Computed values

At the PBE level, BaLaScO4 (Aem2) shows a net magnetization of 0.00 μB/atom. According to r2SCAN+rVV10, lithium gallium sulfide (No. 33) has a net magnetization of 0.00 μB/atom. According to r2SCAN+rVV10, BeScO5H5 (No. 9) has a net magnetization of 0.00 μB/atom. At the r²SCAN level, Bi2PbLa5 (No. 40) shows a net magnetization of 0.31 μB/atom. At the r2SCAN+D4 level, As5N2S8Br5 (P1) shows a net magnetization of 0.00 μB/atom. According to PBE0, SrSnN2 (R-3m) has a net magnetization of 0.00 μB/atom. At the r²SCAN level, ordered Cs0.5Li0.5F (No. 227) shows a net magnetization of 0.00 μB/atom. At the r²SCAN level, Cu2AgLiSe2 (No. 99) shows a net magnetization of 0.00 μB/atom. At the r²SCAN level, SbAsO3 (Pna21) shows a net magnetization of 0.00 μB/atom. At the PBE level, RuErSi (No. 62) (remark: 4f moments left out) shows a net magnetization of 0.00 μB/atom. In the lab, RuErSi (Pnma) shows a saturation moment per atom of 2.1 μB (orthorhombic, 3 K, magnetization). At the r²SCAN level, Sr2TiVO6 (P4/mmm) shows a net magnetization of 0.00 μB/atom. At the r²SCAN level, Fe2Zn2Ba4O9 (No. 5) shows a net magnetization of 0.00 μB/atom. According to r²SCAN, Al2Ni2Y3Si2 (No. 38) has a net magnetization of 0.00 μB/atom. At the r2SCAN+rVV10 level, Han purple (No. 123) shows a net magnetization of 0.00 μB/atom. According to r²SCAN, CdHfAs2 (No. 115) has a net magnetization of 0.00 μB/atom. According to r²SCAN, Mn3K2S4 (No. 8) has a net magnetization of 0.00 μB/atom. According to r2SCAN+rVV10, cubic caesium antimonide (No. 225) has a net magnetization of 0.00 μB/atom. According to HSE06, Au3RbSe2 (No. 164) has a net magnetization of 0.00 μB/atom. At the r²SCAN level, copper iron sulfide (No. 1) shows a net magnetization of 0.24 μB/atom. At the LDA level, Ru3MnP2 (No. 31) shows a net magnetization of 0.00 μB/atom. At the r2SCAN+rVV10 level, Rb3Ca2MgBi3 (Cmme) shows a net magnetization of 0.00 μB/atom. According to PBE, HoAu (Cmcm) (remark: 4f moments left out) has a net magnetization of 0.00 μB/atom. At the r2SCAN+rVV10 level, TiAuRbTe3 (No. 11) shows a net magnetization of 0.00 μB/atom. According to r2SCAN+U, Rb2FeO3 (C2/m) has a net magnetization of 0.00 μB/atom.